crystal	space group	system	functional	remark	result	measured
(0 1 0) BaMg2Pt surface	Cmcm	-	r2SCAN+rVV10	-	surface energy γ 0.64 J/m²	-
calcium magnesium metasilicate	P-1	-	r2SCAN meta-GGA	-	cell volume per atom 12.1 Å³ per atom	CaMgSi2O6 (C2/c): volume 10.98 Å³/atom (diffraction)
RaCu	R-3m	-	r2SCAN+rVV10	-	calculated E_gap 0.00 eV	-
B2 PdBe	Pm-3m	-	r2SCAN meta-GGA	-	net spin moment 0.00 μB/atom	-
Rb2BaTe2	P-3m1	(01-13) surface	r2SCAN+rVV10	-	surface energy γ 0.27 J/m²	-
LiBaCuGe	P21/m	-	DFT (PBE)	-	mass density 4.97 g/cm3; formation energy ΔEcp relative to the most competing phases 22 meV atom⁻¹; cohesive energy (E_coh) 3.02 eV atom⁻¹; DOS at the Fermi level 0.40 per eV per atom	-
2H-AuAlO2	-	-	r2SCAN meta-GGA	-	formation energy per atom -2.08 eV atom⁻¹	-
Si-terminated 3C-SiC(111) surface fully covered with Br, I and NC in a 1:1:1 ratio	-	-	VASP (PBE)	counted from the hydrogen-terminated face	surface stress change Δτ -7.46 N/m	-
potassium tetrafluorogallate	P21/m	-	r2SCAN+rVV10	-	net spin moment 0.00 μB/atom	-
Si: silicon with 2 B added and 3 Si removed, structure 14d85e	-	-	our DFT code (PBEsol)	-	net change in energy since the start 0.16 eV	-
ilmenite-type NaMgCl3	-	-	r2SCAN meta-GGA	-	clamped-ion permittivity ε∞ computed with the r2SCAN functional 2.61	-
Rh2GeSb	P21/c	(100) surface	RPBE	-	E_ads of OH (RPBE) 0.49 eV	-